Simulation summary

In the lab, Al0.5In0.5P (alloy, F-43m) shows a smallest direct gap of 2.69 eV (film, 5 K). At the r2SCAN level, the (11-20) rhombohedral InAlP2 surface (space group No. 160) (6.0 Å slab) shows a computed Eg^dir of 0.953 eV. At the GFN1-xTB (tight binding) level, hexagonal NbWMo2S8 (space group No. 187) shows a mean density of states in a window of roughly ±0.4 eV centred on EF of 0.249 states/eV per atom, a G_VRH of 21.71 GPa, a VRH Young's modulus of 57.70 GPa, a stiffness matrix element C11 of 153.7 GPa, a stiffness matrix element C12 of 40.50 GPa and a stiffness matrix element C13 of 13.09 GPa. According to PBE, Pb2ZrSnO6 (space group Pmm2) has a lattice constant a of 4.159 angstrom, a unit-cell parameter b of 8.269 angstrom, a unit-cell parameter c of 4.250 angstrom, a crystallographic density Dx of 8.182 g/cm³, a mean distance to the closest neighbouring atom of 2.148 angstrom and a mean interatomic distance between zirconium and its 6 nearest neighbouring atoms of 2.111 angstrom. According to PET-MAD-S 1.6 (machine-learned potential), TaNbN2 (space group P-6m2) has a lowest ω_opt(Γ) (< 0 if imaginary) of 152.1 1/cm. According to HSEsol, a 2D slab of monoclinic arsenic selenide (space group No. 14) (1 monolayer) has an electron affinity χ of 3.61 eV. At the PBE level, tetragonal Sn7Si (space group No. 121) (remark: doubtful: the cell and its end members may not have kept one structure) shows an alloy formation energy referenced to the I41/amd phases of tin and silicon of 49.87 meV/atom. According to r2SCAN, a 2D slab of monoclinic NbWTe4 (space group No. 8) (2-layer) has a mean density of states in a window of roughly ±0.2 eV centred on EF of 0.463 states/eV per atom. According to PBE, KNaH2Se2 (space group Pm) has a cell volume per atom of 24.3 Å3/atom. At the LDA level, a C-for-N substitution in willemite-II silicon nitride (space group No. 220) (1/16 substitution) shows a total magnetic moment per cell of 1 μ_B and a largest atomic spin magnetic moment of 0.480 μ_B. At the PBEsol level, trigonal Cu5Zn (space group No. 164) shows a cell volume per atom of 11.8 Å3/atom. According to PBEsol, the (010) monoclinic Ge2STe surface (space group No. 8) (9.9 Å slab) has a γ_surf of 0.37 J/m2. According to PBE, the (10-10) surface of hexagonal FeTe (space group P63/mmc) (14.3 Å film) has a computed E_gap of 0.00 eV. In the lab, HfO2 (phase not stated) shows a band gap of 5.8 eV (approximate). At the PBE0@PBE level, rutile hafnia shows a computed width of the largest electronic gap close to EF of 6.669 eV and a computed HOMO-LUMO gap of 6.669 eV. According to PBE, rhombohedral Ge5Si2C3 (space group No. 160) has a lattice constant a of 3.469 angstrom, a unit-cell parameter c of 44.66 angstrom, a crystallographic density Dx of 4.872 g/cm³, a mean distance to the closest neighbouring atom of 2.068 angstrom and a separation of the closest pair of atoms of 1.891 angstrom. At the PBEsol level, the (0001) surface of ilmenite-type LiNbO3 (space group R-3) (18.9 Å film) shows an ionization potential (IP) of 6.72 eV. At the PBE+D3(BJ) level, the (001) orthorhombic barium disulfide surface (space group No. 63) (12.0 Å slab) shows an electron affinity χ of 2.92 eV. When MnSi (P213) is measured, the ordered moment is 0.4 μB (B20, for Mn, approximate, low-temperature helical phase). According to PBEsol, B20 manganese monosilicide (space group No. 198) has a mean density of states in a window of roughly ±0.2 eV centred on EF of 0.689 states/eV per atom, a near-EF spin polarization of -34.79 % and a largest atomic spin magnetic moment of 0.896 μ_B. According to optB88-vdW, the (001) rock-salt hafnium nitride surface (space group No. 225) (15.9 Å slab) has a mean density of states in a window of roughly ±0.2 eV centred on EF of 0.317 states/eV per atom. According to PET-OMat-S (machine-learned potential), TiO2 (space group P3121) has a highest zone-center phonon frequency of the computed cell of 965.4 1/cm. At the r²SCAN+rVV10 level, a Zr-for-Sc substitution in rhombohedral ScGaAlInO6 (space group No. 146) (1/4 substitution) shows a ΔE_sub of 2.12 eV. According to revPBE, the (001) tetragonal Zr2AlN3 surface (space group No. 139) (20.0 Å slab) (remark: doubtful: it includes the strain energy of another functional's geometry) has a γ_surf of 1.54 J/m2. At the r2SCAN level, a Sb-for-Pb substitution (site 1 of 3) in monoclinic Pb5SSe4 (space group No. 12) (1/15 substitution) shows a lattice constant a of 7.434 angstrom, a unit-cell parameter b of 4.328 angstrom, a unit-cell parameter c of 18.04 angstrom, a doped-site bond distance d_avg, averaged over the 6 nearest neighbours of 2.943 angstrom and a relative variation of the volume per atom of -0.671 %. At the WC level, a thin (001)-oriented layer of niobium monocarbide (thickness ≈ 11 Å, Hf substituted for the outermost Nb) shows a mean density of states in a window of roughly ±0.2 eV centred on EF of 0.320 states/eV per atom. At the PBE level, monoclinic In4AlGaP4As2 (space group No. 3) shows a computed width of the largest electronic gap close to EF of 0.685 eV and a computed HOMO-LUMO gap of 0.685 eV.